Experiment gives FeGe (cubic B20, P213) a saturation moment per atom of 0.5 μB. With r2SCAN, we obtain for monoclinic FeGe a magnetic moment of 1.14 μB/atom.

Calculations on V2Mo2O11 (vanadium molybdenum oxide) (space group No. 166) with r2SCAN+U yield a shear modulus of 29 GPa and a Young's modulus of 75 GPa.

With r2SCAN, we obtain for Zr8C4O3 (space group No. 12) a formation energy of -1.72 eV/atom.

With PBEsol, we obtain for the (21-30) surface of Nb5Si3B (space group No. 193) a surface energy of 2.67 J/m2.